Experimentally, MoIr (Pmma) has a volume of 14.64 Å³/atom (diffraction). rSCAN predicts that MoIr (space group Pm$\bar{3}$m, No. 221) has a volume of 15 Å3/atom.

r2SCAN predicts that a freestanding sheet of TiHf$_{2}$S$_{4}$Se$_{2}$ has a calculated energy gap of 0.6 eV.

r2SCAN predicts that TiVMn$_{2}$B$_{2}$ (space group Fmm2, No. 42) (+1.5% shear strain between [010] and [100]) has a density of states within about 0.2 eV of the Fermi energy of 0.609 states/eV per atom, a spin polarization near E$_{F}$ of 0.20 % and a highest spin magnetic moment among all atomic sites of 1.927 μ_B.

r2SCAN predicts that CsLi$_{3}$S$_{2}$ (space group P$\bar{3}$m1, No. 164) (-2% biaxial strain in the (0001) plane) has a m$_{e}$* of 0.44 m_0.